DFT-LDA gives SnSi7C4Ge4 (P3m1) (+1.6% biaxial strain parallel to (0001)) a theoretical energy band gap of 0.00 eV.
LAK gives C15 ZrMo2 (Fd-3m) a theoretical energy band gap of 0.00 eV. As measured, it has a band gap of 0 eV (Laves, a metal, no gap).
HSE predicts that a nanosheet of MoWSe4 (remark: doubtful: the k-points may have missed a band edge, or a crossing of bands) has a theoretical energy band gap of 0.33 eV.
HSE03 predicts that NaBiTi2O6 (Fm-3m) has a theoretical energy band gap of 2.60 eV. As measured, Bi0.5Na0.5TiO3 (rhombohedral perovskite, R3c) has a band gap of 3.07 eV (powder, UV-vis absorption).
HSE06@PBE gives CaF2 (Fm-3m) (+3% uniaxial strain along [001]) a theoretical energy band gap of 9.30 eV. In experiments on unstrained CaF2 (Fm-3m), the band gap is 11.92 eV.
GW (G0W0 from PBE) predicts that zinc-blende AlP (+1.5% [001] uniaxial strain) has a theoretical energy band gap of 2.22 eV. As measured, unstrained AlP (zincblende, F-43m) has a band gap of 2.49 eV (0 K, indirect).
GGA-PBE gives Sn2Si5Ge (P3m1) a theoretical energy band gap of 0.00 eV.
PBE+SOC predicts that Pb2SSe (P4/mmm) (at 3 gigapascals) (remark: doubtful: the gap is so narrow that the bands may be crossed or inverted) has a theoretical energy band gap of 0.06 eV. In the lab, PbS0.5Se0.5 (alloy, Fm-3m) at ambient pressure shows a band gap of 0.33 eV (300 K).
HSE06@PBE predicts that Li4NH (I41/a) has a theoretical energy band gap of 3.08 eV.
HSE06@PBE predicts that MgZn5O6 (P3m1) (+3% [1-100] uniaxial strain) has a theoretical energy band gap of 2.74 eV.
rVV10 predicts that zinc-blende GaN has a theoretical energy band gap of 1.30 eV. Experiment gives it a band gap of 3.3 eV (zincblende, 0 K).
GGA-PBE gives TaCrP2 (P3m1) a theoretical energy band gap of 0.00 eV.
GGA-PBEsol gives MgIr2Ge (Fm-3m) a theoretical energy band gap of 0.00 eV.
GGA-PBEsol gives Hf2Mo2N3 (R3m) a theoretical energy band gap of 0.00 eV.
GGA-PBEsol predicts that Lu2NiSiS6 (P4/mmm) has a theoretical energy band gap of 0.00 eV.
HSEsol gives HfWN2 (P4/mmm) a theoretical energy band gap of 0.00 eV.